{"formula": "Zr3V3SiAs2", "sg": "P-62m, hexagonal", "xc": "DFT (PBEsol)", "cell volume per atom [Å^3/atom]": 16.1}
{"formula": "ZrIr2Li", "sg": "P4/mmm, tetragonal", "xc": "HSE06 hybrid DFT", "cell volume per atom [Å^3/atom]": 15.0}
{"formula": "LiNbOsSi", "sg": "F-43m", "xc": "SevenNet-l3i5+D3(BJ) (machine-learned potential)", "cell volume per atom [Å^3/atom]": 13.8}
{"formula": "Mg2Hg2Se3Te", "sg": "P3m1", "case": "+2% biaxial strain in the (0001) plane", "xc": "DFT (PBEsol)", "cell volume per atom [Å^3/atom]": 29.8}
{"formula": "CdHgZn2S4", "sg": "P-42m", "xc": "Stillinger-Weber (force field)", "cell volume per atom [Å^3/atom]": 22.2}
{"formula": "TiAg3", "sg": "P63/mmc", "case": "-1% biaxial strain in the (0001) plane", "xc": "DFT (PBEsol)", "cell volume per atom [Å^3/atom]": 16.4}
{"formula": "Ta4CuAg2", "sg": "Cmmm", "xc": "r2SCAN meta-GGA", "cell volume per atom [Å^3/atom]": 16.7}
{"formula": "Co2NiSi3P6", "sg": "C2, monoclinic", "xc": "OFR2", "cell volume per atom [Å^3/atom]": 16.4}
{"formula": "Sr2PtZn", "sg": "R3m, rhombohedral", "xc": "PET-OMAD-S (machine-learned potential)", "cell volume per atom [Å^3/atom]": 32.0}
{"formula": "ZrAg3", "sg": "P6_3/mmc, hexagonal", "xc": "DFT (PBEsol)", "cell volume per atom [Å^3/atom]": 18.0}
{"formula": "Sr2ZnAlIn2", "sg": "P1, triclinic", "xc": "HSE06 hybrid DFT", "cell volume per atom [Å^3/atom]": 27.2}
{"formula": "Sc2Rh4Cu2B", "sg": "I4/mmm, tetragonal", "xc": "SevenNet-0 (machine-learned potential)", "cell volume per atom [Å^3/atom]": 14.1}
{"formula": "PbTiO3", "sg": "P2_1/m, monoclinic", "case": "-1.5% (100) biaxial strain", "xc": "DFT (PBEsol)", "cell volume per atom [Å^3/atom]": 14.9, "measured": "unstrained PbTiO3 (P4mm): volume 12.63 Å³/atom (diffraction)"}
{"formula": "Ag2HgGeTe4", "sg": "I-42m", "xc": "r²SCAN+SOC", "cell volume per atom [Å^3/atom]": 32.2}
{"formula": "ordered NiSn1.25Ge0.75", "sg": "P-43m, cubic", "case": "uniaxial strain ε = +0.8% along [001]", "xc": "r²SCAN+SOC", "cell volume per atom [Å^3/atom]": 18.4}
{"formula": "Zr3Ga", "sg": "Pm-3n", "xc": "DFT (PBEsol)", "cell volume per atom [Å^3/atom]": 20.1}
{"formula": "BaSrCd4In2Ga2", "sg": "Amm2, orthorhombic", "xc": "r2SCAN meta-GGA", "cell volume per atom [Å^3/atom]": 26.2}
{"formula": "CsAg2RhF6", "sg": "R-3", "case": "+1.6% uniaxial strain along [11-20]", "xc": "r²SCAN+rVV10+SOC", "cell volume per atom [Å^3/atom]": 17.1}
{"formula": "V6RhSi", "sg": "Pm-3", "xc": "HISS", "cell volume per atom [Å^3/atom]": 12.8}
{"formula": "ordered Ge0.5Si4.5C", "sg": "Pmm2, orthorhombic", "case": "uniaxial strain ε = +2.4% along [100]", "xc": "HSEsol", "cell volume per atom [Å^3/atom]": 16.4}
{"formula": "MgTaAu2", "sg": "I4/mmm, tetragonal", "xc": "OFR2", "cell volume per atom [Å^3/atom]": 17.2}
{"formula": "Zr6Ge2Al", "sg": "P-62m", "xc": "PET-OMAD-S (machine-learned potential)", "cell volume per atom [Å^3/atom]": 20.1}
{"formula": "BeZnSe2", "sg": "P-4m2", "xc": "DFT (PBEsol)", "cell volume per atom [Å^3/atom]": 19.5}
{"formula": "Ti6Au4InPb", "sg": "I4/mmm", "xc": "r2SCAN meta-GGA", "remark": "doubtful: the cells may be in different spin or electronic states, so their differences needn't come from the stated change", "cell volume per atom [Å^3/atom]": 17.7}